Relaxed structures from a DFT study of interstitial W in BN (F-43m); neutral

They can include metastable forms, forms that only their symmetry keeps from distorting, and reference structures, such as a clean host or a free molecule. Many lattices were held, and may come from another functional.

A supercell with the defect (32 B, 32 N and 1 W atoms), relaxed in r2SCAN:
65
Lattice="0 7.2267 0 -7.2267 0 0 0 0 7.2267" pbc="T T T"
B -1.889 1.839 0.011
B -7.193 3.64 0.036
B -5.394 5.374 0.041
B -1.837 5.394 0.012
B -7.152 6.845 0.382
N -2.719 0.906 0.913
N -0.89 2.681 0.893
N -2.709 4.513 0.912
N -4.5 6.324 0.902
N -4.45 2.76 0.958
N -6.313 4.487 0.982
N -1.027 6.228 0.999
N -6.442 0.68 1.135
B -0.021 1.743 1.837
B -3.595 1.803 1.798
B -5.421 3.611 1.837
B -1.796 3.599 1.803
B -3.608 5.418 1.808
B -1.837 7.214 1.833
B 0 5.35 1.877
B -5.394 7.185 1.852
N -4.475 0.908 2.664
N -0.935 0.891 2.736
N -6.323 2.706 2.697
N -2.709 2.713 2.686
N -4.509 4.515 2.711
N -0.907 4.493 2.734
N -6.314 6.245 2.74
N -2.709 6.315 2.714
B -5.387 1.84 3.533
B -3.588 0.003 3.551
B -1.851 1.801 3.557
B -7.218 3.617 3.61
B -3.603 3.632 3.595
B -5.421 5.39 3.616
B -1.796 5.424 3.628
B -7.194 7.19 3.586
N -6.156 0.83 4.267
N -2.733 0.911 4.441
N -0.991 2.79 4.437
N -4.501 2.748 4.479
N -6.323 4.53 4.521
N -2.709 4.541 4.513
N -4.45 6.269 4.467
N -0.89 6.334 4.546
B -5.167 0.116 5.072
B -3.558 1.876 5.35
B -0.505 1.874 5.353
B -5.387 3.694 5.387
B -1.851 3.669 5.426
B -3.595 5.428 5.424
B -1.889 7.216 5.387
B -0.021 5.39 5.483
N -4.343 0.985 6.242
N -1.232 1.015 6.212
W -6.417 0.906 6.32
N -2.733 2.786 6.316
N -0.935 4.491 6.335
N -4.475 4.563 6.318
N -2.719 6.314 6.32
N -6.155 2.959 6.396
N -6.442 6.091 6.547
B -5.166 2.154 7.111
B -3.59 0.007 7.22
B -3.588 3.675 7.223

A supercell with the defect (108 B, 108 N and 1 W atoms), relaxed in r2SCAN:
217
Lattice="0 10.84 0 -10.84 0 0 0 0 10.84" pbc="T T T"
B -1.911 1.832 0.02
B -3.641 3.642 0
B -10.803 3.661 0.019
B -9.016 5.44 0.007
B -5.412 5.443 0
B -1.815 5.417 0.007
B -7.214 7.225 0.004
B -3.63 7.214 0.008
B -0.012 7.201 0.026
B -9.02 8.962 0.05
B -5.42 9.029 0.001
B -1.868 8.982 0.021
B -3.633 10.834 0.005
B -10.784 10.448 0.391
N -6.314 0.91 0.904
N -2.752 0.899 0.929
N -4.524 2.72 0.908
N -0.895 2.684 0.89
N -9.93 4.55 0.939
N -6.298 4.544 0.909
N -2.714 4.514 0.907
N -8.118 6.324 0.916
N -4.519 6.322 0.91
N -0.916 6.308 0.921
N -6.319 8.128 0.908
N -2.749 8.097 0.92
N -8.121 9.931 0.908
N -4.527 9.931 0.908
N -8.047 2.77 0.96
N -9.937 8.058 0.971
N -1.052 9.825 1.014
N -10.069 0.666 1.143
B -0.033 1.735 1.844
B -7.203 1.805 1.826
B -3.63 1.806 1.819
B -9.029 3.631 1.83
B -5.414 3.62 1.812
B -1.802 3.601 1.804
B -7.22 5.427 1.814
B -3.615 5.416 1.812
B 0.001 5.421 1.831
B -9.031 7.196 1.841
B -5.422 7.223 1.812
B -1.825 7.202 1.823
B -7.22 9.029 1.81
B -3.635 9.018 1.82
B -5.42 10.838 1.81
B -0.019 8.945 1.894
B -9.02 10.789 1.877
B -1.868 10.818 1.857
N -8.114 0.895 2.725
N -4.523 0.902 2.715
N -9.937 2.691 2.704
N -6.311 2.714 2.717
N -2.714 2.706 2.711
N -8.124 4.524 2.721
N -4.515 4.518 2.712
N -0.905 4.506 2.713
N -9.938 6.307 2.74
N -6.32 6.323 2.714
N -2.719 6.311 2.72
N -8.123 8.117 2.722
N -4.526 8.12 2.719
N -6.319 9.931 2.711
N -2.749 9.919 2.742
N -0.953 0.881 2.757
N -0.925 8.083 2.756
N -9.937 9.868 2.781
B -9.029 1.801 3.609
B -5.414 1.809 3.607
B -1.826 1.796 3.627
B -7.221 3.618 3.612
B -3.612 3.614 3.608
B -0.001 3.603 3.608
B -9.031 5.417 3.624
B -5.418 5.421 3.612
B -1.81 5.41 3.617
B -7.222 7.223 3.616
B -3.619 7.219 3.62
B -0.004 7.198 3.641
B -9.031 8.998 3.643
B -5.422 9.027 3.615
B -1.825 9.016 3.636
B -7.214 10.834 3.613
B -3.63 10.831 3.625
B -0.012 10.813 3.638
N -9.937 0.895 4.516
N -6.306 0.903 4.497
N -2.725 0.898 4.523
N -8.124 2.717 4.503
N -4.516 2.715 4.503
N -0.909 2.707 4.513
N -9.937 4.517 4.51
N -6.318 4.523 4.51
N -2.712 4.517 4.513
N -8.126 6.321 4.517
N -4.517 6.322 4.517
N -0.909 6.311 4.528
N -9.938 8.098 4.532
N -6.32 8.124 4.516
N -2.719 8.119 4.528
N -8.118 9.923 4.515
N -4.519 9.929 4.517
N -0.916 9.918 4.531
B -7.2 1.814 5.382
B -3.627 1.808 5.397
B 0 1.811 5.409
B -9.029 3.63 5.399
B -5.414 3.624 5.404
B -1.81 3.618 5.406
B -7.221 5.428 5.411
B -3.612 5.424 5.415
B -0.003 5.421 5.417
B -9.031 7.215 5.422
B -5.418 7.226 5.418
B -1.81 7.222 5.429
B -7.22 9.025 5.412
B -3.615 9.027 5.423
B 0.001 9.008 5.418
B -9.016 10.831 5.399
B -5.412 10.839 5.396
B -1.815 10.831 5.421
N -8.076 0.915 6.257
N -4.523 0.906 6.29
N -0.908 0.905 6.314
N -9.934 2.739 6.29
N -6.308 2.726 6.295
N -2.735 2.718 6.29
N -8.122 4.534 6.305
N -4.515 4.528 6.311
N -0.908 4.529 6.309
N -9.937 6.328 6.322
N -6.318 6.329 6.316
N -2.712 6.326 6.322
N -8.124 8.117 6.315
N -4.515 8.127 6.321
N -0.905 8.126 6.333
N -9.93 9.9 6.289
N -6.298 9.929 6.294
N -2.714 9.932 6.324
B -8.989 1.855 7.133
B -7.163 0.005 7.157
B -5.401 1.822 7.187
B -1.871 1.805 7.165
B -10.835 3.644 7.195
B -7.207 3.643 7.196
B -3.622 3.63 7.209
B -9.029 5.44 7.209
B -5.414 5.435 7.215
B -1.81 5.433 7.221
B -7.221 7.227 7.221
B -3.612 7.231 7.225
B -0.001 7.231 7.236
B -9.029 9.009 7.207
B -5.414 9.027 7.219
B -1.802 9.035 7.238
B -10.803 10.82 7.178
B -3.642 10.838 7.196
N -9.757 0.84 7.87
N -1.004 2.797 8.041
N -6.276 0.922 8.079
N -2.777 0.901 8.075
N -4.518 2.732 8.107
N -8.096 2.755 8.084
N -9.934 4.549 8.1
N -6.308 4.543 8.113
N -2.734 4.549 8.12
N -8.124 6.336 8.122
N -4.516 6.336 8.124
N -0.909 6.326 8.131
N -9.937 8.135 8.148
N -6.311 8.122 8.125
N -2.714 8.128 8.132
N -8.047 9.879 8.069
N -4.524 9.931 8.119
N -0.895 9.949 8.154
B -8.769 0.12 8.677
B -5.411 0.004 9.016
B -3.643 1.825 9.014
B -7.133 1.878 8.961
B -0.52 1.873 8.966
B -8.989 3.706 8.984
B -5.401 3.652 9.017
B -1.871 3.674 9.034
B -3.627 5.441 9.031
B 0 5.43 9.028
B -7.2 5.457 9.025
B -9.029 7.23 9.038
B -5.414 7.232 9.03
B -1.826 7.211 9.043
B -7.203 9.013 9.034
B -3.63 9.02 9.033
B -1.911 10.819 9.006
B -0.033 8.995 9.104
N -7.945 0.993 9.846
N -1.243 1.008 9.831
W -10.028 0.906 9.933
N -4.523 0.91 9.929
N -6.276 2.76 9.917
N -2.776 2.763 9.938
N -4.523 4.549 9.933
N -0.908 4.525 9.934
N -8.075 4.581 9.923
N -9.937 6.323 9.943
N -6.306 6.342 9.936
N -2.725 6.316 9.941
N -8.114 8.113 9.944
N -4.523 8.124 9.937
N -6.314 9.935 9.929
N -2.752 9.91 9.94
N -9.757 2.969 9.999
N -0.953 8.082 9.958
N -10.069 9.696 10.173
B -8.768 2.162 10.719
B -7.197 0.008 10.831
B -5.411 1.823 10.835
B -7.163 3.682 10.833

A supercell with the defect (32 B, 32 N and 1 W atoms), relaxed in HSE06 with r2SCAN's correction to the forces for the k-mesh:
65
Lattice="0 7.1949 0 -7.1949 0 0 0 0 7.1949" pbc="T T T"
B -1.885 1.832 0.009
B -7.167 3.624 0.032
B -5.374 5.347 0.04
B -1.834 5.369 0.008
B -7.12 6.808 0.383
N -2.713 0.899 0.908
N -0.892 2.667 0.887
N -2.703 4.49 0.906
N -4.486 6.294 0.897
N -4.436 2.745 0.953
N -6.291 4.465 0.974
N -1.031 6.196 0.995
N -6.419 0.674 1.129
B -0.025 1.737 1.826
B -3.583 1.794 1.788
B -5.4 3.594 1.824
B -1.791 3.583 1.791
B -3.595 5.394 1.797
B -5.374 7.151 1.844
B -1.834 7.183 1.822
B -0.005 5.328 1.863
N -4.462 0.902 2.653
N -0.936 0.885 2.723
N -6.302 2.693 2.682
N -2.703 2.699 2.672
N -4.496 4.493 2.697
N -0.909 4.471 2.72
N -6.291 6.217 2.726
N -2.703 6.284 2.701
B -3.577 0.001 3.534
B -5.366 1.833 3.513
B -1.845 1.793 3.54
B -7.188 3.602 3.589
B -3.589 3.616 3.575
B -5.4 5.367 3.597
B -1.791 5.4 3.608
B -7.167 7.159 3.567
N -6.138 0.829 4.251
N -2.726 0.904 4.421
N -0.992 2.777 4.413
N -4.436 6.238 4.446
N -4.487 2.734 4.457
N -6.302 4.509 4.498
N -2.703 4.518 4.492
N -0.892 6.303 4.524
B -5.139 0.126 5.047
B -3.544 1.869 5.321
B -0.504 1.865 5.326
B -5.366 3.677 5.357
B -1.845 3.651 5.397
B -3.583 5.402 5.397
B -1.885 7.182 5.359
B -0.025 5.365 5.453
N -4.333 0.979 6.212
N -1.23 1.005 6.185
W -6.393 0.897 6.293
N -2.726 2.769 6.287
N -4.462 4.538 6.289
N -0.936 4.468 6.306
N -2.713 6.283 6.291
N -6.137 2.939 6.362
N -6.419 6.062 6.516
B -5.138 2.143 7.065
B -3.579 0.005 7.186
B -3.577 3.657 7.189

A supercell with the defect (32 B, 32 N and 1 W atoms), relaxed in PBEsol with r2SCAN's correction to the forces for the k-mesh:
65
Lattice="0 7.2134 0 -7.2134 0 0 0 0 7.2134" pbc="T T T"
B -1.889 1.836 0.01
B -7.187 3.632 0.031
B -5.386 5.36 0.04
B -1.84 5.382 0.007
B -7.137 6.82 0.389
N -2.721 0.901 0.911
N -0.894 2.674 0.89
N -2.71 4.5 0.909
N -4.497 6.309 0.9
N -4.446 2.752 0.96
N -6.307 4.476 0.975
N -1.04 6.211 0.998
N -6.433 0.678 1.131
B -0.025 1.744 1.829
B -3.592 1.799 1.795
B -5.413 3.603 1.829
B -1.796 3.593 1.795
B -3.604 5.407 1.802
B -5.386 7.169 1.849
B -1.84 7.202 1.827
B -0.005 5.344 1.865
N -4.474 0.905 2.662
N -0.938 0.887 2.729
N -6.319 2.701 2.688
N -2.71 2.706 2.68
N -4.508 4.505 2.704
N -0.912 4.484 2.725
N -6.307 6.234 2.734
N -2.71 6.3 2.709
B -3.587 0.001 3.545
B -5.38 1.84 3.523
B -1.849 1.799 3.549
B -7.207 3.613 3.596
B -3.598 3.626 3.583
B -5.413 5.38 3.606
B -1.796 5.414 3.616
B -7.187 7.178 3.577
N -6.155 0.832 4.263
N -2.733 0.906 4.434
N -0.996 2.789 4.42
N -4.499 2.741 4.468
N -6.319 4.521 4.509
N -2.71 4.529 4.503
N -4.446 6.25 4.457
N -0.894 6.319 4.535
B -5.146 0.126 5.056
B -3.553 1.874 5.335
B -0.505 1.873 5.336
B -5.38 3.686 5.369
B -1.849 3.66 5.411
B -3.592 5.414 5.41
B -1.889 7.199 5.373
B -0.025 5.38 5.465
N -4.347 0.979 6.231
N -1.233 1.007 6.202
W -6.412 0.898 6.311
N -2.733 2.775 6.303
N -4.474 4.548 6.305
N -0.938 4.48 6.322
N -2.722 6.298 6.308
N -6.154 2.946 6.377
N -6.433 6.079 6.531
B -5.146 2.152 7.083
B -3.589 0.003 7.206
B -3.587 3.664 7.208
